Computed values

Within RS-DDH, delta-gallium selenide (uniaxial [112̄0] strain of -1%) is found to have a calculated direct band gap of 1.997 eV. In experiments on GaSe (P63mc), the band gap is 2.3 eV (film, 3 layers, 77 K, scanning tunnelling spectroscopy). Within optB86b-vdW, AgPSe (space group Pnma) (remark: doubtful: it includes the strain energy of another functional's geometry) is found to have a formation enthalpy of 0.00 eV per atom.